HSE gives the (001) face of triclinic tungsten ruthenium selenide (W2RuSe4) [P-1] (film 13.4 angstroms in thickness) a calculated Eg^dir of 1.070 eV.
In the lab, bulk SnS (alpha-SnS, orthorhombic Pnma) shows a smallest direct gap of 1.39 eV (single crystal, 27 K, spectroscopic ellipsometry). HISS+SOC predicts that the (001) surface of SnS [P4/nmm] (11.5 Å film) has a calculated Eg^dir of 1.679 eV.
LDA gives cubic HNZr (110) [F-43m] (film 8.8 angstroms in thickness) a calculated Eg^dir of 1.356 eV.
r2SCAN+SOC gives the (100) face of monoclinic calcium thallium bromide (CaTl2Br4) [C2/m] (film 12.2 angstroms in thickness) a calculated Eg^dir of 3.736 eV.
HSE predicts that trigonal CdSTe2Zn2 (11-20) [P3m1] (film 4.2 angstroms in thickness) has a calculated Eg^dir of 3.141 eV.
HSE predicts that rhombohedral tantalum ruthenium nickel silicide (Ta2RuNiSi2) [R3m] has a calculated Eg^dir of 1.367 eV.
When bulk Cd2ZnSe3 (alloy, P63mc) is measured, the band gap is 1.99 eV (295 K, photoluminescence). LDA predicts that the (010) face of orthorhombic cadmium zinc selenide (Cd2ZnSe3) [Imm2] (film 18.9 angstroms in thickness) has a calculated Eg^dir of 0.868 eV.
vdW-DF2 predicts that the (010) surface of AgH3NBr [P21/m] (11.8 Å film) has a calculated Eg^dir of 2.301 eV.
SCAN predicts that tetragonal cesium sodium mercury telluride (CsNaHgTe2) [I-4m2] has a calculated Eg^dir of 0.597 eV.
HSE predicts that monoclinic indium aluminum selenide (InAlSe2) [C2/c] has a calculated Eg^dir of 1.514 eV.
sX-LDA gives orthorhombic Cd2HgSSe2 (010) [Cmc2_1] (film 3.7 angstroms in thickness) a calculated Eg^dir of 2.111 eV.
HSE gives a 2D slab of orthorhombic Ge2SeTe [Pmc2_1] (thickness of 3 layers) (remark: doubtful: the cells may differ in a second way, such as a distortion that only some of them made, so their differences needn't come from the stated change) a calculated Eg^dir of 0.656 eV.
HISS predicts that the (10-10) face of rhombohedral cadmium tin selenide (CdSn3Se4) [R-3m] (film 3.6 angstroms in thickness) has a calculated Eg^dir of 0.658 eV.
In the lab, bulk ZnSe (sphalerite, F-43m) shows a band gap of 2.58 eV (at Γ). HSEsol predicts that the (100) face of tetragonal zinc selenide (ZnSe) [P4_2/mnm] (film 10.3 angstroms in thickness) has a calculated Eg^dir of 2.817 eV.
HISS+SOC gives monoclinic AlAs2Ga3N2 (010) [Cm] (film 8.9 angstroms in thickness) a calculated Eg^dir of 1.238 eV.
GGA-PBEsol gives a (11-20)-oriented slab of CdInPSe (roughly 8 angstroms thick, using the ordered phase's crystallographic axes, outermost phosphorus atoms replaced by arsenic) a calculated Eg^dir of 1.279 eV.